Simulation summary

According to DFT (PBEsol), HfZrTi4N6 (C2/m, no. 12) ([001] axis strained uniaxially by +2.4%) has a density of states within about 0.4 eV of the Fermi level of 0.376 states/eV per atom, an energy relative to the unstrained cell of 7.260 meV/atom and a uniaxial stress, positive in tension of 9.476 GPa. At the PBE+D3 level, SiS2 (C2, no. 5) shows a volume of 26 Å³ per atom. In the lab, SiS2 (I-42d) shows a volume of 21.34 Å³/atom (diffraction). At the r2SCAN+rVV10 level, ZrTi2VO8 (Cm) shows a net moment of 0.1 μB per atom. According to DFT (PBE), CaZrNi6Si4 (P6/mmm, no. 191) (remark: doubtful) has a density of states within about 0.4 eV of the Fermi level of 0.759 states/eV per atom. According to MACE-MPA-0 (machine-learned potential), SrSnTi2O6 (P4/mmm, no. 123) has an elastic constant C44 of 85.91 GPa, a Poisson's ratio (Hill average) of 0.281, a longitudinal speed of sound in a polycrystal of 7.486 km/s, a transverse speed of sound in a polycrystal of 4.130 km/s and an elastic Debye temperature of 594.0 K. According to DFT (r2SCAN), NaKCl2 (P4/mmm) has a density of 2.037 g/cm³, a mean distance to the nearest neighbour of 3.000 Å, a lattice constant a of 4.251 Å, a lattice constant c of 5.999 Å and a mean distance from the K site to its 6 nearest neighbours of 3.004 Å. In the lab, Na0.5K0.5Cl (alloy, Fm-3m) shows a density of 2.0538 g/cm³ (X-ray density from lattice constant). At the DFT (r2SCAN) level, Ca3SnSe4 (Pmmm, no. 47) shows a density of 4.317 g/cm³, a mean distance to the nearest neighbour of 2.974 Å, a lattice constant a of 4.216 Å, a lattice constant b of 5.977 Å, a lattice constant c of 8.467 Å and a mean distance from the Sn site to its 6 nearest neighbours of 3.009 Å. According to PBE+D3(BJ), HfTe2 (P-3m1, no. 164) has a density of states within about 0.2 eV of the Fermi level of 0.297 states/eV per atom, a mean Fermi velocity of 5.122 10⁵ m/s, a shear modulus (Hill average) of 25.67 GPa, a Young's modulus (Hill average) of 60.98 GPa, an elastic constant C11 of 78.76 GPa and an elastic constant C12 of 13.99 GPa. According to DFT (PBE), Al3PAsSb (P3m1, no. 156) ([11-20] axis strained uniaxially by +2%) has a lattice constant a of 4.114 Å, a lattice constant c of 10.08 Å, a density of 3.425 g/cm³, a mean distance to the nearest neighbour of 2.473 Å, a shortest distance from Sb to its first shell of neighbours of 2.605 Å and a longest distance from Sb to its first shell of neighbours of 2.679 Å. According to DFT (PBEsol), A15 V3Al (FM ordering) has a calculated band gap of 0.0 eV. When V3Al (A15, Pm-3n) is measured, the band gap is 0 eV (a metal, no gap). According to DFT (PBE), CdMnTe2 (Cmmm, no. 65) has a longest distance from Mn to its first shell of neighbours of 2.991 Å. According to PET-MAD-S 1.6 (machine-learned potential), CsCl-type AuCd (biaxially strained by +1.6% in the (001) plane) (remark: without LO-TO splitting) has a top optical phonon of 115 cm⁻¹. According to MACE-MPA-0 (machine-learned potential), TaNbN2 (Pmm2, no. 25) has a volume of 11 Å³ per atom. According to DFT (PBEsol), Mn3Fe3Ga2 (C2/m, no. 12) (biaxially strained by +2.4% in the (010) plane) has a density of states within about 0.2 eV of the Fermi level of 0.937 states/eV per atom, a spin polarisation near the Fermi level of 1.32 %, a largest spin moment on one atom of 1.974 μB, an energy relative to the unstrained cell of 3.287 meV/atom and a mean in-plane stress, positive in tension of 1.526 GPa. At the vdW-DF-cx level, Pb2PH (P3m1) shows an energy of formation of 0.2 eV per atom. According to CHGNet 0.3.0+D3(BJ) (machine-learned potential), Zr2SnSiO8 (I-4m2, no. 119) (biaxially strained by -1% in the (001) plane) has an energy relative to the unstrained cell of 2.195 meV/atom and a mean in-plane stress, positive in tension of -2.797 GPa. According to PET-OMat-S (machine-learned potential), SiC7 (P-43m) (+2.4% biaxial strain in the (001) plane) has a volume of 7 Å³ per atom. At the DFT (PBE) level, lithium niobate-type MgTiO3 shows a static permittivity of 23. As measured, MgTiO3 (R-3) has a static permittivity of 17 (ceramic, at 5 GHz). According to TPSS, Zn2Sn2GeO8 (C2/m, no. 12) has a calculated smallest direct gap of 1.318 eV. According to PBE+D3(BJ), CrI2 (P21) (+3% biaxial strain in the (010) plane) (remark: doubtful: the gap is so narrow that the bands may be inverted) has a mean electron mass of 1.02 electron masses. According to MACE-MPA-0 (machine-learned potential), Co (Fm-3m, no. 225) (under uniaxial strain of +1.5% in the [111] direction, other dimensions fixed) has an energy relative to the unstrained cell of 2.899 meV/atom and a uniaxial stress, positive in tension of 5.534 GPa. At the DFT (LDA) level, Ga5ScN6 (R3) (on the lattice of Ga5AlN6) shows a hole mass (harmonic mean over directions) of 0.621 m_e. According to r2SCAN+rVV10, ZrHf3O8 (Cmmm, no. 65) has a shear modulus (Hill average) of 105.5 GPa, a Young's modulus (Hill average) of 274.1 GPa, a Poisson's ratio (Hill average) of 0.300, a longitudinal speed of sound in a polycrystal of 6.658 km/s and a transverse speed of sound in a polycrystal of 3.561 km/s. At the rSCAN level, LiAu2 (P-3m1, no. 164) (biaxially strained by +2.4% in the (0001) plane) shows a density of states within about 0.2 eV of the Fermi level of 0.238 states/eV per atom and a mean Fermi velocity of 12.40 10⁵ m/s.